Compound; Space group; Case; Functional; Average volume per atom [Å³ per atom]; experiment
Mo2GaSi; P63/mmc; -; DFT-r2SCAN; 16.1; -
tetragonal As2PSc4Se; P4/mmm, No. 123; -; PET-OMat-S (machine-learned potential); 20.1; -
ScZr2In3; Cmmm; -; DFT-PBEsol; 21.3; -
orthorhombic HgNa2S2SnTe2; Fmm2, No. 42; -; PET-MAD-S 1.6 (machine-learned potential); 32.4; -
3R-tantalum(IV) selenide; -; pressurized to 8 GPa; HSE06+D3(BJ); 18.5; TaSe2 (P63/mmc) at ambient pressure: volume = 21.67 Å³/atom (diffraction)
rhombohedral Ag2AuPt; R-3m, No. 166; -2.4% strain applied along the [0001] axis; DFT-r2SCAN; 16.5; -
trigonal lithium hexafluorohafnate; P-31m, No. 162; -; SCAN+rVV10; 10.5; volume = 11.06 Å³/atom (293 K, diffraction)
cubic Bi4Cd3Cu4Ge; P-43m, No. 215; -; PET-OMAD-S (machine-learned potential); 21.8; -
Ge4Si3; R3m; -; DFT-PBEsol; 21.5; -
orthorhombic BrCsI2Pb; Pmmm, No. 47; -; PBEsol+D3(BJ); 41.3; BrCsI2Pb (P21/m): volume = 48.16 Å³/atom (295 K, diffraction)
orthorhombic Al4AsGa2Sb5; Pmm2, No. 25; -; MACE-MPA-0 (machine-learned potential); 28.7; -
hexagonal CoKO2; P63/mmc, No. 194; -; AM05; 10.9; CoKO2 (P4/nmm): volume = 14.36 Å³/atom (diffraction)
rhombohedral CuPSSi; R3m, No. 160; -; DFT-r2SCAN; 17.7; -
rhombohedral AlBGa3Sb5; R3m, No. 160; -; DFT-PBEsol; 26.5; -
tetragonal Mo2NiW; P4/mmm, No. 123; -; r2SCAN-L; 14.6; -
tetragonal Ni2TiZn; P4/mmm, No. 123; -; DFT-HSE06; 12.6; -